Calculated properties

Formula & Space group & System & Method & Remark & Result & measured \\
\hline
Bi4 La5 Sb1 & No. 87 & +2% [001] uniaxial strain & DFT-HSE06 & - & DOS within ~0.2 eV of E_F 0.072 states/eV per atom & - \\
Mo2 Ta3 W6 & No. 12 & - & PET-OMat-S (machine-learned potential) & - & G_Hill 99.94 GPa; E_Hill 265.5 GPa; Hill-averaged Poisson ratio 0.328; polycrystalline longitudinal elastic wave velocity v_l 4.833 km s⁻¹; polycrystalline transverse sound velocity 2.443 km s⁻¹; Θ_D (elastic) 319.9 K & - \\
Ti4CrN5 & I4/mmm & - & MACE-MPA-0 (machine-learned potential) & - & elastic constant C44 104.0 GPa; Hill-averaged Poisson ratio 0.259; polycrystalline longitudinal elastic wave velocity v_l 8.771 km s⁻¹; polycrystalline transverse sound velocity 5.005 km s⁻¹; Θ_D (elastic) 785.0 K & - \\
Co1 Pd2 & No. 139 & - & WC & - & magnetization M 0.88 μ_B/atom & - \\
Cr1 Rh3 & No. 221 & +3.6% [111] uniaxial strain & LAK & - & magnetization M 0.45 μ_B/atom & - \\
ordered Mg₀.₂Hg₀.₄Zn₀.₄Te & No. 160 & R3m ordered phase, 36% dissimilar pairs & HSE12s & doubtful: it includes the strain energy of another functional's geometry & total energy with respect to the R3m configuration with 43% unlike-atom pairs -0.636 meV per atom & - \\
Bi2 Rb2 S1 Sc2 & No. 139 & in the Cs₂Sc₂Bi₂S lattice & DFT-HSE06 & - & computed E_g 0.00 eV & - \\
Ga2 Hf7 O6 & No. 12 & - & DFT-r2SCAN & - & D_calc 11.64 g/cm^3; ⟨d_NN⟩ 2.221 Å; cell parameter a 18.17 Å; unit-cell edge length b 3.182 Å; lattice parameter c 7.615 Å; conventional-cell β 105.9 deg & - \\
Co2 Fe1 Ni9 & No. 123 & at 4 GPa & DFT-PBEsol & - & DOS within ~0.4 eV of E_F 1.223 states/eV per atom; spin polarisation of the electronic states near the Fermi level -68.29 %; G_Hill 118.6 GPa; E_Hill 307.8 GPa; elastic constant C11 348.1 GPa; elastic constant C12 205.5 GPa & - \\
Sc1 Se3 Si1 & No. 148 & biaxial ε_∥ = +1.5%, (0001) plane & rev-vdW-DF2 & - & volume per atom 24.8 Å3/atom & - \\
As3 Mg2 Rb1 Zn2 & No. 115 & - & MS2 & - & computed smallest direct gap 1.256 eV & - \\
Cu1 Ni1 Y1 Zn1 & No. 160 & -2% [112̄0] uniaxial strain & CHGNet 0.3.0 (machine-learned potential) & - & elastic strain energy 1.248 meV per atom; uniaxial tensile stress (negative in compression) -1.145 GPa & - \\
Ir1 Si1 Ti1 & No. 62 & at 10 GPa & rSCAN & - & computed E_g 0.00 eV & - \\
BZO & No. 140 & - & DFT-PBEsol & - & elastic constant C11 264.4 GPa; elastic constant C12 93.28 GPa; elastic constant C13 94.60 GPa; elastic constant C33 324.1 GPa & - \\
Zn2LaAuTe4 & P2/m & at 4 GPa & DFT-PBEsol & doubtful: the cells may differ in a second way, such as a distortion that only some of them made, so their differences needn't come from the stated change & DOS within ~0.2 eV of E_F 0.193 states/eV per atom & - \\
Cr1 In2 O6 & No. 121 & - & DFT-PBEsol & - & static dielectric constant 13.3 & - \\
C₄HN₅ & No. 14 & +1% [100] uniaxial strain & r²SCAN+D3(BJ) & - & cell parameter a 6.041 Å; unit-cell edge length b 10.85 Å; lattice parameter c 7.510 Å; D_calc 1.611 g/cm^3; ⟨d_NN⟩ 1.196 Å; shortest bond length from H to its first coordination sphere 1.023 Å & C4HN5 (P21/c): a = 6.016, b = 11.217, c = 7.562 Å (single crystal, 200 K, single-crystal X-ray diffraction, on the paper's own axes) \\
C₈H₂₈F₆N₂O₄V₂ & No. 2 & at 2 GPa & PET-OMat-S+D3(BJ) (machine-learned potential) & without LO-TO splitting & maximum zone-center phonon frequency (no LO-TO splitting) 3163 cm-1 & - \\
molybdenum(IV) selenide & No. 11 & biaxial ε_∥ = -1.2%, (001) plane & r²SCAN+D3(BJ) & - & volume per atom 21.0 Å3/atom & - \\
Cd7Se3Te4 & R3m & - & Stillinger-Weber (force field) & - & bulk modulus K 47 GPa & - \\
C₄H₅NO₄S & No. 2 & biaxial ε_∥ = +3%, (001) plane & r²SCAN+D3(BJ) & - & volume per atom 10.2 Å3/atom & unstrained C4H5NO4S (P-1): volume = 10.29 Å³/atom (150 K, diffraction) \\
In1 Pd2 Sr1 & No. 51 & - & DFT-r2SCAN & - & ΔH_f -0.67 eV per atom & - \\
Al2 Mg2 S3 Te2 & No. 164 & - & r²SCAN+D3(BJ) & - & ΔH_f -1.19 eV per atom & - \\
Ag2Cr2O7 & C2/m & - & DFT-HSE06 & - & computed E_g 1.75 eV & - \\